DFT results

Q: What does PET-OMat-S (machine-learned potential) give for rhombohedral GaNiO<sub>3</sub> (space group R-3, #148) (remark: not the ground state)?
A: The cell volume per atom is 10 Å3/atom.

Task: estimate the MACE-MPA-0 (machine-learned potential) result for InGa2AlS6 (space group R3).
Answer: G<sub>VRH</sub> 22.40 GPa, Hill-averaged Young's modulus 61.63 GPa, elastic stiffness coefficient c<sub>11</sub> 131.5 GPa, elastic stiffness coefficient c<sub>12</sub> 77.53 GPa, elastic stiffness coefficient c<sub>13</sub> 47.41 GPa and elastic stiffness coefficient c<sub>33</sub> 135.7 GPa

Task: estimate the mBJ result for SnPbSeTe (space group P4/mmm).
Answer: calculated band gap E<sub>g</sub> 0.0 eV

Task: estimate the PBEsol result for orthorhombic Fe<sub>7</sub>Pt<sub>8</sub>Ni (space group Cmmm, #65) (biaxially strained by -2% in the (001) plane).
Answer: net magnetization 1.4 Bohr magnetons per atom

Q: What does LDA give for an atomically thin sheet of ZrTiSeS<sub>3</sub>O<sub>2</sub> (biaxially strained in plane by +4%)?
A: The calculated band gap E<sub>g</sub> is 1.0 eV.

In experiments on unstrained MnGa2Se4 (I-4), the ordered moment is 4.8 μB (for Mn, neutron powder diffraction at 4.2 and 3 K).
Q: What does LDA give for MnGa2Se4 (space group I-42m) (-2.4% biaxial strain in the (001) plane)?
A: The maximum local spin moment is 4.571 μ_B.

Task: estimate the PBE+D3(BJ) result for hexagonal La<sub>2</sub>O<sub>3</sub> (space group P-3m1, #164) (-1% [0001] uniaxial strain) (remark: doubtful).
Answer: electron effective mass m* 1.49 m₀

Task: estimate the PBEsol result for rhombohedral ZrSi<sub>4</sub>C<sub>3</sub>Ge<sub>2</sub> (space group R3m, #160) (under 3 GPa).
Answer: relative volume variation -2.213 %

Q: What does PET-OMat-S (machine-learned potential) give for hexagonal NbMoSi (space group P-62m, #189)?
A: The G<sub>VRH</sub> is 112.1 GPa, the Hill-averaged Young's modulus is 285.2 GPa, the elastic stiffness coefficient c<sub>11</sub> is 361.3 GPa, the elastic stiffness coefficient c<sub>12</sub> is 136.8 GPa, the elastic stiffness coefficient c<sub>13</sub> is 146.1 GPa and the elastic stiffness coefficient c<sub>33</sub> is 299.7 GPa.

Task: estimate the PBEsol result for tetragonal PbTiO<sub>3</sub> (space group P4mm, #99) (+1.6% [110] uniaxial strain).
Answer: mean lateral strain ε<sub>lat</sub> -0.978 %

Q: What does PBE+D3(BJ) give for orthorhombic ordered W<sub>0.5</sub>Mo<sub>0.5</sub>Te<sub>2</sub> (space group Pmn2<sub>1</sub>, #31) (biaxially strained by +1% in the (001) plane)?
A: The unit cell dimension a is 3.519 Å, the lattice parameter b is 6.358 Å, the average nearest-neighbor distance is 2.741 Å, the distance from molybdenum to the closest atom in its first coordination shell is 2.715 Å and the maximum first-shell bond length around molybdenum is 2.883 Å.

When unstrained MnCr2O4 (spinel, Fd-3m) is measured, the saturation moment per atom is 0.171 μB.
Task: estimate the WC result for tetragonal MnCr<sub>2</sub>O<sub>4</sub> (space group I4<sub>1</sub>md, #109) (ε<sub>biax</sub> = +3% in the (100) plane, all other strains zero).
Answer: net magnetization 0.0 Bohr magnetons per atom

Q: What does PBEsol give for SrYbMg4Sb4 (space group P2/m) (remark: doubtful)?
A: The G<sub>VRH</sub> is 26.68 GPa, the Hill-averaged Young's modulus is 66.16 GPa, the VRH Poisson's ratio is 0.240, the polycrystalline longitudinal sound velocity is 3.969 km s⁻¹, the speed of sound (shear waves, polycrystal) is 2.322 km s⁻¹ and the θ<sub>D</sub> from elastic constants is 251.4 K.

In the lab, GaP (P63mc) shows a band gap of 2.19 eV (nanostructure, film, 10 K, photoluminescence excitation).
Q: What does GLLB-SC give for wurtzite GaP (space group P63mc) (+0.8% biaxial strain in the (10-10) plane)?
A: The calculated band gap E<sub>g</sub> is 2.1 eV.

Task: estimate the r2SCAN result for TiVO4 (space group I-4m2) (started as Imm2).
Answer: electronic density of states near the Fermi level (within about 0.4 eV) 0.409 states/eV per atom, spin polarisation near the Fermi level 97.94 % and maximum local spin moment 1.020 μ_B

Q: What does PBE give for tetragonal BaNi<sub>2</sub>Ge<sub>2</sub> (space group I4/mmm, #139)?
A: The cell volume per atom is 21 Å3/atom.

When unstrained BiGeSbTe4 (trigonal, R-3m) is measured, the band gap is 0.2 eV.
Q: What does rVV10 give for BiGeSbTe4 (space group R3m) (+0.8% biaxial strain in the (0001) plane) (remark: doubtful: the gap is so narrow that the bands may be crossed or inverted)?
A: The calculated E<sub>g</sub>^dir is 0.147 eV.

Q: What does MACE-MPA-0 (machine-learned potential) give for rhombohedral YAl<sub>3</sub>O<sub>6</sub> (space group R3, #146) (under uniaxial strain of -3.6% in the [0001] direction, other dimensions fixed)?
A: The energy relative to the unstrained structure is 12.33 meV/atom and the stress along the uniaxial loading direction (positive for tension) is -11.36 GPa.

Q: What does PET-MAD-S 1.6 (machine-learned potential) give for rhombohedral B<sub>5</sub>N<sub>4</sub>P (space group R3m, #160) (remark: without LO-TO splitting)?
A: The highest optical phonon frequency at Γ is 1187 cm^-1.

Q: What does AM05 give for trigonal NiAl<sub>2</sub> (space group P-3m1, #164) (biaxially strained by +0.5% in the (0001) plane) (remark: doubtful)?
A: The average Fermi velocity is 5.779 10⁵ m/s.

Task: estimate the PBEsol0 result for trigonal SnSi<sub>2</sub> (space group P3m1, #156).
Answer: calculated band gap E<sub>g</sub> 1.1 eV

Q: What does PBEsol give for trigonal Ge<sub>2</sub>Si (space group P3m1, #156)?
A: The cell volume per atom is 22 Å3/atom.

Task: estimate the PBEsol result for LaIn2N3 (space group P-3m1).
Answer: lowest zone-centre optic mode frequency (negative when imaginary) 71.94 cm^-1

Q: What does revPBE give for orthorhombic TaWC<sub>2</sub> (space group Pmm2, #25)?
A: The electronic density of states near the Fermi level (within about 0.2 eV) is 0.620 states/eV per atom and the average Fermi velocity is 3.631 10⁵ m/s.

Task: estimate the r2SCAN result for hexagonal HfWN<sub>2</sub> (space group P-6, #174) (biaxially strained by +2.25% in the (0001) plane).
Answer: unit cell dimension a 5.349 Å, c 5.768 Å, D<sub>calc</sub> 13.61 g cm⁻³, average nearest-neighbor distance 2.119 Å, distance from tungsten to the closest atom in its first coordination shell 2.039 Å and maximum first-shell bond length around tungsten 2.167 Å

Q: What does PBE give for tetragonal ordered AlP<sub>0.5</sub>As<sub>0.5</sub> (space group P-4m2, #115) (strained +1.5% in shear between [100] and [001]) (remark: without LO-TO splitting)?
A: The highest optical phonon frequency at Γ is 404 cm^-1.

Q: What does r2SCAN+D3(BJ) give for monoclinic AlB<sub>4</sub>N<sub>3</sub>As<sub>2</sub> (space group Cm, #8) (under 3 GPa)?
A: The cell volume per atom is 12 Å3/atom.

Task: estimate the PBEsol result for Ga5AlN6 (space group Cm) (-1.2% biaxial strain in the (001) plane).
Answer: energy relative to the unstrained structure 3.789 meV/atom and avg. in-plane stress (+ = tension) -4.444 GPa

Task: estimate the PBEsol result for monoclinic HfZr<sub>2</sub>TiO<sub>8</sub> (space group Pm, #6) (biaxially strained by +3% in the (001) plane).
Answer: maximum first-shell bond length around titanium 2.062 Å and out-of-plane strain ε<sub>⊥</sub> for the (001) orientation -4.731 %

Task: estimate the PBEsol result for rhombohedral Li<sub>2</sub>NbOsS<sub>6</sub> (space group R-3, #148) (under 8 GPa).
Answer: cell volume per atom 15 Å3/atom

Task: estimate the PBE result for Cr2PAs (space group Pmn21) (+1% uniaxial strain along [010]).
Answer: cell volume per atom 13 Å3/atom

Task: estimate the r2SCAN result for Sr2WTeO8 (space group I-4).
Answer: cell volume per atom 15 Å3/atom